Computed values

trigonal GeSSe [P3m1, trigonal] by PBE+D3(BJ) => lattice parameter a 3.505 Å, lattice parameter c 5.830 Å, mass per unit volume 4.918 g cm⁻³, nearest-neighbor distance averaged over all atoms 2.479 Å, average interlayer spacing 5.830 Å; vs expt.: GeSSe (β): density 3.6 g/cm³ (after shock compression)
rhombohedral Ga$_{2}$Al$_{2}$C$_{3}$ [R$\bar{3}$m, rhombohedral] by DFT (PBE) => lattice parameter a 3.366 Å, lattice parameter c 26.18 Å, mass per unit volume 4.452 g cm⁻³, nearest-neighbor distance averaged over all atoms 1.991 Å, smallest interatomic separation 1.950 Å
tetragonal In$_{2}$GaAlN$_{4}$ [I$\bar{4}$, tetragonal], Hg$_{Ga}$, 1-in-4 replacement by DFT (r2SCAN) => lattice parameter a 4.757 Å, lattice parameter c 9.471 Å, doped-site bond distance d$_{avg}$, averaged over the 4 nearest neighbours 2.247 Å, atomic volume change ΔΩ/Ω$_{0}$ 2.669 %
rhombohedral InGa$_{2}$AlO$_{6}$ [R3, rhombohedral] by DFT (PBE) => lattice parameter a 5.132 Å, lattice parameter c 13.82 Å
AlN by DFT (PBE) => lattice parameter a 3.136 Å, lattice parameter c 5.028 Å, mass per unit volume 3.179 g cm⁻³, nearest-neighbor distance averaged over all atoms 1.906 Å, smallest interatomic separation 1.906 Å; vs expt.: a = 3.112, c = 4.98 Å, density 3.2 g/cm³ (wurtzite, technical-grade ceramic, approximate guide value)
Ga2CS [P3m1], under +2% of biaxial strain in the (0001) plane (on the ordered crystal's own axes) by DFT (PBE) => lattice parameter a 3.607 Å, lattice parameter c 6.189 Å
tetragonal TiVC$_{2}$ [P4/mmm, tetragonal] by DFT (PBEsol) => lattice parameter a 2.973 Å, lattice parameter c 4.195 Å
rhombohedral ScBi$_{2}$FeO$_{6}$ [R3, rhombohedral], Ti$_{Fe}$, 1-in-4 replacement by DFT (PBE) => lattice parameter a 5.725 Å, lattice parameter c 14.39 Å, doped-site bond distance d$_{avg}$, averaged over the 6 nearest neighbours 2.018 Å, atomic volume change ΔΩ/Ω$_{0}$ 0.265 %
trigonal KAlGeO$_{4}$ [P31c, trigonal] by DFT (PBEsol) => lattice parameter a 5.239 Å, lattice parameter c 9.060 Å
Ga2AlP3 [P3m1] by DFT (LDA) => lattice parameter a 3.827 Å, lattice parameter c 9.372 Å, mass per unit volume 3.622 g cm⁻³, nearest-neighbor distance averaged over all atoms 2.341 Å, smallest interatomic separation 2.335 Å
rock-salt CdS, Zn$_{Cd}$, 1-in-16 replacement by DFT (PBEsol) => lattice parameter a 5.393 Å, doped-site bond distance d$_{avg}$, averaged over the 6 nearest neighbours 2.625 Å, atomic volume change ΔΩ/Ω$_{0}$ -0.669 %
orthorhombic GaScAl$_{2}$O$_{6}$ [Imm2, orthorhombic], F$_{O}$ (next to 2 Al and 1 Sc), 1-in-24 replacement by DFT (r2SCAN) => lattice parameter a 5.178 Å, cell length b 7.432 Å, lattice parameter c 4.890 Å, doped-site bond distance d$_{avg}$, averaged over the 3 nearest neighbours 2.099 Å, atomic volume change ΔΩ/Ω$_{0}$ 0.896 %
θ-CuGa2 [P4/mmm] by DFT (LDA) => lattice parameter a 2.779 Å, lattice parameter c 5.702 Å; vs expt.: a = 2.83, c = 5.839 Å (diffraction)
CuPt-ordered GaAlAs$_{2}$ by DFT (PBEsol) => lattice parameter a 4.008 Å, lattice parameter c 19.63 Å, mass per unit volume 4.497 g cm⁻³, nearest-neighbor distance averaged over all atoms 2.453 Å, smallest interatomic separation 2.452 Å
rhombohedral SnGe$_{3}$ [R3m, rhombohedral], As$_{Ge}$ (next to 1 Ge and 3 Sn), 1-in-21 replacement by DFT (PBEsol) => lattice parameter a 4.180 Å, lattice parameter c 20.60 Å, doped-site bond distance d$_{avg}$, averaged over the 4 nearest neighbours 2.613 Å, atomic volume change ΔΩ/Ω$_{0}$ 0.803 %
Al4SiO8 [C2/m], N substituting for O (next to 4 Al), 6.25% N by DFT (PBE) => lattice parameter a 12.08 Å, cell length b 2.891 Å, lattice parameter c 9.174 Å, doped-site bond distance d$_{avg}$, averaged over the 4 nearest neighbours 2.014 Å, atomic volume change ΔΩ/Ω$_{0}$ 1.140 %
cubic SrZn$_{13}$ [Fm$\bar{3}$c, cubic] by DFT (PBEsol) => lattice parameter a 12.04 Å; vs expt.: a = 12.239 Å (NaZn13 type (D2_3), X-ray diffraction)
trigonal Ti$_{3}$Ta$_{3}$Al$_{2}$C$_{4}$ [P$\bar{3}$m1, trigonal] by DFT (PBEsol) => lattice parameter a 3.077 Å, lattice parameter c 18.61 Å
H-LaBO$_{3}$, N$_{O}$ (site 1 of 2), 1-in-18 replacement by DFT (PBE) => lattice parameter a 4.218 Å, cell length b 5.128 Å, lattice parameter c 6.434 Å, mean dopant–nearest-neighbour distance 1.420 Å, atomic volume change ΔΩ/Ω$_{0}$ 0.594 %
CoAg [R-3m] by DFT (PBE) => lattice parameter a 2.715 Å, lattice parameter c 13.69 Å, mass per unit volume 9.506 g cm⁻³, nearest-neighbor distance averaged over all atoms 2.715 Å, smallest interatomic separation 2.715 Å
monoclinic HfZr$_{2}$N$_{3}$ [P2/m, monoclinic] by DFT (PBE) => lattice parameter a 5.614 Å, cell length b 3.233 Å, lattice parameter c 7.939 Å
rhombohedral Sc$_{2}$GaAlO$_{6}$ [R3, rhombohedral], Pb$_{Al}$, 1-in-4 replacement by DFT (PBEsol) => lattice parameter a 5.197 Å, lattice parameter c 13.85 Å, doped-site bond distance d$_{avg}$, averaged over the 6 nearest neighbours 2.289 Å, atomic volume change ΔΩ/Ω$_{0}$ 5.904 %
orthorhombic Ag$_{2}$GeS$_{3}$ [Cmc2$_{1}$, orthorhombic] by DFT (PBEsol) => lattice parameter a 11.67 Å, cell length b 6.896 Å, lattice parameter c 6.428 Å, mass per unit volume 4.939 g cm⁻³, nearest-neighbor distance averaged over all atoms 2.303 Å, smallest interatomic separation 2.188 Å; vs expt.: a = 11.791, b = 7.079, c = 6.344 Å (diffraction, on the paper's own axes), density 4.82 g/cm³ (orthorhombic, experimental)
triclinic InGaPAs [P1, triclinic] by DFT (PBE) => lattice parameter a 4.132 Å, cell length b 7.171 Å, lattice parameter c 10.92 Å